Simulation summary

PET-OMat-S (machine-learned potential) run on lanthanum lutetium aluminum oxide (LaLuAl2O6) (space group P4/mmm), pressurized to 3 GPa finished: volume = 10.4 Å³ per atom
MACE-MPA-0 (machine-learned potential) run on magnesium scandium oxide (MgSc2O4) (space group Fd-3m) finished: volume = 12.2 Å³ per atom
DFT (LDA) run on CuPt-type In0.5Ga0.5As finished: volume = 25.0 Å³ per atom
PBE+D4 run on cuprous aluminum tetrachloride (CuAlCl4) (space group P2/m), [100] axis strained uniaxially by -2.4% finished: volume = 20.3 Å³ per atom; vs lab value: unstrained CuAlCl4 (Pna21): volume = 25.06 Å³/atom (293 K, diffraction)
DFT-PBE run on ordered Zr0.5Ti0.5Se2 (space group P21) finished: volume = 22.7 Å³ per atom; vs lab value: Zr0.5Ti0.5Se2 (P2/m): volume = 23.13 Å³/atom (diffraction)
DFT-PBEsol run on yttrium chloride (YCl3) (space group Pm-3m) finished: volume = 35.5 Å³ per atom; vs lab value: YCl3 (C2/m): volume = 31.05 Å³/atom (diffraction)
DFT-PBE run on titanium vanadium arsenide (TiV2As) (space group I4/mcm) finished: volume = 14.7 Å³ per atom
rigid-ion Morse (force field) run on brookite (titanium dioxide), biaxially strained by +3% in the (100) plane finished: volume = 11.2 Å³ per atom; vs lab value: unstrained TiO2 (Pbca): volume = 10.72 Å³/atom (diffraction)